tetragonal YPdAl5 in P4/mmm, In dopant on a Pd site (In_Pd), 1 in 4 by GGA-PBEsol → mean density of states in a window of roughly ±0.4 eV centred on E_F 0.351 states/eV per atom
monoclinic Ca6O5F in C2/m, Se dopant on an O site (Se_O) (site 3 of 3), 1 in 15 by HSE → mean density of states in a window of roughly ±0.4 eV centred on E_F 0.192 states/eV per atom
L12 VPd3, Ag dopant on a vanadium site (Ag_V), 1 in 8 by GGA-PBEsol (remark: doubtful) → mean density of states in a window of roughly ±0.4 eV centred on E_F 0.909 states/eV per atom, spin polarization near the Fermi level 20.17 %, cell spin magnetic moment 2.575 Bohr magnetons, largest on-site spin moment 1.394 Bohr magnetons
rhombohedral ordered In0.75Ga0.25P0.5Sb0.5 in R3m, Zn dopant on a Ga site (Zn_Ga), 1 in 4 by r²SCAN → mean density of states in a window of roughly ±0.4 eV centred on E_F 0.120 states/eV per atom
tetragonal Rh2AuIn in P4/mmm by GGA-PBEsol → mean density of states in a window of roughly ±0.4 eV centred on E_F 0.862 states/eV per atom
tetragonal Hf2Ti4NbN7 in I4mm, Zr dopant on a Ti site (Zr_Ti) (site 4 of 4), 25% Zr by r²SCAN → mean density of states in a window of roughly ±0.4 eV centred on E_F 0.401 states/eV per atom
rhombohedral Sc4PtCu2Al in R-3m, Ag dopant on a Cu site (Ag_Cu), 1 in 8 by HSEsol → mean density of states in a window of roughly ±0.4 eV centred on E_F 0.501 states/eV per atom
monoclinic Ba2Pd6BSb in C2/m by MS0 → mean density of states in a window of roughly ±0.4 eV centred on E_F 0.492 states/eV per atom
tetragonal NiCo2S4 in I4_1/amd by r²SCAN → mean density of states in a window of roughly ±0.4 eV centred on E_F 0.543 states/eV per atom
monoclinic Ta4ScV7 in P2/m, far pair by TPSS (remark: doubtful: the average over energy may be far from the value at the Fermi level itself, and can even change the other way) → mean density of states in a window of roughly ±0.4 eV centred on E_F 1.371 states/eV per atom
In4Sb3Se in I-42m, W substituting for Sb (site 2 of 2), 1 in 12 by GGA-PBEsol → mean density of states in a window of roughly ±0.4 eV centred on E_F 0.345 states/eV per atom
Bi2Te3-type In2Te3, Cu dopant on an In site (Cu_In), 1 in 14 by r2SCAN+D3(BJ) → mean density of states in a window of roughly ±0.4 eV centred on E_F 0.403 states/eV per atom
MgScRhZn in F-43m by OFR2 → mean density of states in a window of roughly ±0.4 eV centred on E_F 0.601 states/eV per atom
Sr2Pt3Sn in R-3m, neutral Pt interstitial, 24-atom cell by GGA-PBEsol → mean density of states in a window of roughly ±0.4 eV centred on E_F 0.432 states/eV per atom
trigonal Hf6FeTe2 in P31m, P dopant on a Te site (P_Te), 1 in 6 by LAK → mean density of states in a window of roughly ±0.4 eV centred on E_F 0.598 states/eV per atom
HfTiMn4 in F-43m, Zr substituting for Ti, 1 in 4 by GGA-PBEsol → mean density of states in a window of roughly ±0.4 eV centred on E_F 1.224 states/eV per atom, spin polarization near the Fermi level 22.19 %, cell spin magnetic moment 9.887 Bohr magnetons, largest on-site spin moment 0.710 Bohr magnetons
hexagonal YMn6Ge6 in P6/mmm by rVV10 → mean density of states in a window of roughly ±0.4 eV centred on E_F 0.581 states/eV per atom, spin polarization near the Fermi level 11.19 %, largest on-site spin moment 2.038 Bohr magnetons [measured: ordered moment = 1.98 μB (for Mn, 2 K, neutron diffraction)]
Ta2NbIn2Se6 in C2, Pb substituting for Ta, 1 in 6 by GGA-PBEsol → mean density of states in a window of roughly ±0.4 eV centred on E_F 0.290 states/eV per atom
cubic Fe11AgGe4 in P-43m by MGGAC → mean density of states in a window of roughly ±0.4 eV centred on E_F 0.627 states/eV per atom, spin polarization near the Fermi level -47.49 %, largest on-site spin moment 2.818 Bohr magnetons
rhombohedral Pd5Ni in R32 by r²SCAN → mean density of states in a window of roughly ±0.4 eV centred on E_F 1.248 states/eV per atom, spin polarization near the Fermi level -47.08 %, largest on-site spin moment 1.194 Bohr magnetons
B2 CoAl in Pm-3m, Hg substituting for Al, 1 in 16 by mBEEF → mean density of states in a window of roughly ±0.4 eV centred on E_F 0.398 states/eV per atom
orthorhombic Ti4SiC2S in Amm2 by DFT-LDA → mean density of states in a window of roughly ±0.4 eV centred on E_F 0.364 states/eV per atom
trigonal La3Rh9P2 in P-3m1, As dopant on a P site (As_P), 1 in 4 by HISS → mean density of states in a window of roughly ±0.4 eV centred on E_F 0.451 states/eV per atom
monoclinic Cu8Sn3 in C2/m by r²SCAN → mean density of states in a window of roughly ±0.4 eV centred on E_F 0.289 states/eV per atom
trigonal Pt2Al3 in P-3m1 by PBEsol+SOC → mean density of states in a window of roughly ±0.4 eV centred on E_F 0.193 states/eV per atom
B2 IrAl in Pm-3m by LAK → mean density of states in a window of roughly ±0.4 eV centred on E_F 0.285 states/eV per atom
hexagonal Co11Cu3 in P-6m2 by GGA-PBEsol → mean density of states in a window of roughly ±0.4 eV centred on E_F 0.969 states/eV per atom, spin polarization near the Fermi level -47.28 %, largest on-site spin moment 1.620 Bohr magnetons
MnFeSn4 in I422 by GGA-PBEsol → mean density of states in a window of roughly ±0.4 eV centred on E_F 0.628 states/eV per atom, spin polarization near the Fermi level -30.54 %, largest on-site spin moment 2.190 Bohr magnetons
cubic ScRhNiZn in F-43m, Pd dopant on a Ni site (Pd_Ni), 1 in 8 by HSE → mean density of states in a window of roughly ±0.4 eV centred on E_F 0.370 states/eV per atom
orthorhombic TaWV2S8 in Pmm2 by rVV10 → mean density of states in a window of roughly ±0.4 eV centred on E_F 0.471 states/eV per atom, spin polarization near the Fermi level -11.71 %, largest on-site spin moment 1.035 Bohr magnetons
monoclinic IrWO5 in Pm, P dopant on an O site (P_O) (next to 1 Ir and 1 W), 1 in 20 by r2SCAN+SOC → mean density of states in a window of roughly ±0.4 eV centred on E_F 0.291 states/eV per atom
Sc2FeAu in P4/mmm, neutral Fe-on-Au antisite, 32-atom cell by r²SCAN (remark: doubtful: the cells may be in different spin or electronic states, so their differences needn't come from the stated change) → mean density of states in a window of roughly ±0.4 eV centred on E_F 0.829 states/eV per atom, spin polarization near the Fermi level -34.40 %, cell spin magnetic moment 10.04 Bohr magnetons, largest on-site spin moment 2.805 Bohr magnetons